Simulation summary

According to PET-OMAD-S (machine-learned potential), TiAgZnSn (space group #99) has an elastic constant C11 of 141.6 GPa, an elastic constant C12 of 74.64 GPa, an elastic constant C13 of 76.15 GPa, an elastic constant C33 of 121.5 GPa and an elastic constant C44 of -14.14 GPa.

According to PET-OMAD-S (machine-learned potential), TaAgCu4 (space group #216) has a Hill-averaged shear modulus GH of 70.47 GPa, an E_VRH of 185.5 GPa, an elastic constant C11 of 236.9 GPa, an elastic constant C12 of 134.3 GPa, an elastic constant C44 of 87.17 GPa and a Voigt-Reuss-Hill Poisson ratio ν_VRH of 0.317.

At the r²SCAN level, chalcopyrite silver aluminum telluride (-1.6% uniaxial strain along [110]) shows an avg. transverse strain εT of 0.537 %.

At the GGA-PBEsol level, ordered Ca2SiSe3.5S0.5 (space group #6) (+1.6% biaxial strain in the (100) plane) shows a V/N of 25.1 Å³/atom.

At the GGA-PBEsol level, In2AlPSb2 (space group I-4m2) shows a bulk modulus K of 53 GPa.

According to HSE12s, BaPdAgGa (space group #160) has an elastic constant C13 of 26.62 GPa, an elastic constant C33 of 66.02 GPa, an elastic constant C44 of 12.20 GPa, a Voigt-Reuss-Hill Poisson ratio ν_VRH of 0.338, a longitudinal acoustic velocity (polycrystalline average) of 3.217 km s⁻¹ and an aggregate shear-wave velocity VS of 1.592 km s⁻¹.

According to SG4, Na4BaAs2 (space group #166) has a computed lowest direct band-gap energy E_dir of 0.558 eV.

At the HSE level, ordered CuInS1.5Te0.5 (space group #5) (+1.2% shear strain between [100] and [010]) shows a computed lowest direct band-gap energy E_dir of 1.159 eV, a strain energy of 0.377 meV/atom and a shear stress σs of 0.430 GPa.

According to GGA-PBEsol, SrPbO2 (space group #59) (on the lattice of SrSnO2) has a softest optical mode frequency at q = 0 (negative if unstable) of 24.60 1/cm, an orientationally averaged electronic relative permittivity εr,∞ of 5.338 and a n∞ (orientational average) of 2.310.

At the r2SCAN+rVV10+SOC level, Rb2AgInBr4 (space group #10) (remark: doubtful) shows an average electron effective mass of 0.73 m_0.

At the vdW-DF-cx level, Ba2CaSb2 (space group #164) (on the lattice of Ba2SrSb2) shows a computed energy band gap of 0.46 eV.

According to r2SCAN+D3(BJ)-ATM, B3 aluminum phosphide (+3% shear strain between [110] and [001]) has a computed lowest direct band-gap energy E_dir of 3.786 eV. When unstrained AlP (F-43m) is measured, the smallest direct gap is 3.56 eV (300 K).

According to GGA-PBEsol, K2SrMgP2 (space group P-4m2) (remark: without LO-TO splitting) has a top zone-centre optical mode of 276 1/cm.

At the HSE12s level, SrHg2Al2 (space group I4/mmm) shows a V/N of 23.6 Å³/atom.

According to HSE06+D3(BJ), HfVI6 (space group C2/m) (+0.75% biaxial strain in the (0001) plane) has a computed energy band gap of 2.43 eV.

At the optB86b-vdW level, Ca2CN2BrI (space group #8) (remark: doubtful: it relaxed to a cell whose proportions differ from the given one's by over 8%) shows a hole eff. mass (directional harmonic avg.) of 0.911 m_0.

According to HSEsol, HfPb2GeO8 (space group #35) has a computed energy band gap of 1.69 eV.

At the GGA-PBEsol level, CaGaAlSe2S2 (space group #4) (remark: without LO-TO splitting) shows a top zone-centre optical mode of 442 1/cm.

According to optB88-vdW, CaRhGe3 (space group #107) has a computed energy band gap of 0.00 eV.

At the GGA-PBEsol level, ordered Hg0.5Zn0.5BeSSe (space group #35) shows a longitudinal acoustic velocity (polycrystalline average) of 4.659 km s⁻¹, an aggregate shear-wave velocity VS of 2.466 km s⁻¹ and a θD from elastic constants of 305.9 K.

According to GGA-PBEsol, Zr2CoAs4 (space group #115) has a density of states within about 0.2 eV of the Fermi energy of 0.661 states/eV per atom, a Hill-averaged shear modulus GH of 49.04 GPa, an E_VRH of 130.8 GPa, an elastic constant C11 of 173.9 GPa, an elastic constant C12 of 97.74 GPa and an elastic constant C13 of 116.4 GPa.

At the GFN1-xTB (tight binding) level, B3AlP3As (space group Amm2) (at 1.5 GPa) shows a softest optical mode frequency at q = 0 (negative if unstable) of -71.04 1/cm.

According to r²SCAN, IST (In3SbTe2) (space group #12) has a V/N of 29.4 Å³/atom.

At the LAK level, L12 Fe3Ga (space group Pm-3m) (+1% biaxial strain in the (001) plane) shows a density of states within about 0.2 eV of the Fermi energy of 0.619 states/eV per atom, an avg. Fermi velocity vF of 3.711 10⁵ m/s, a spin polarization near the Fermi level of -46.08 %, a largest single-site spin moment (m_max) of 2.824 Bohr magnetons, a strain energy of 0.130 meV/atom and a half-trace of the in-plane stress tensor (compression negative) of -0.050 GPa. As measured, unstrained Fe3Ga (Fm-3m) has an ordered moment of 1.7 μB (for Fe).

According to vdW-DF-cx, AlB2-type ZrB2 (space group P6/mmm) (+1% biaxial strain in the (10-10) plane) has a softest optical mode frequency at q = 0 (negative if unstable) of 439.6 1/cm.

According to LDA, Ge2SiC (space group #25) (+3% biaxial strain in the (001) plane, other dimensions held) has a computed energy band gap of 0.00 eV.

According to EAM (force field), Ti4Co7Ni (space group #10) (at 10 GPa) has a V/N of 12.4 Å³/atom.

At the r2SCAN+D3(BJ) level, RbSc2Cl7 (space group #65) (+3% biaxial strain in the (001) plane, other dimensions held) shows a computed energy band gap of 2.84 eV.

At the r²SCAN level, Ga3Al2AsSb4 (space group R3m) (-0.8% uniaxial strain along [0001]) shows a density of states within about 0.2 eV of the Fermi energy of 0.030 states/eV per atom, a strain energy of 0.592 meV/atom and a σ (uniaxial, tension positive) of -0.848 GPa.

According to MACE-MPA-0 (machine-learned potential), In2As (space group P63/mmc) (remark: without LO-TO splitting) has a top zone-centre optical mode of 108 1/cm.

At the r²SCAN level, V3P (space group Pm-3n) shows an electron-phonon coupling parameter of 0.329 and an electronic MFP λe (T = 300 K) of 4.820 nm.

At the SevenNet-0 (machine-learned potential) level, TiGe2O6 (space group #162) shows an elastic constant C44 of 125.2 GPa, a Voigt-Reuss-Hill Poisson ratio ν_VRH of 0.268, a longitudinal acoustic velocity (polycrystalline average) of 8.031 km s⁻¹, an aggregate shear-wave velocity VS of 4.519 km s⁻¹ and a θD from elastic constants of 696.7 K.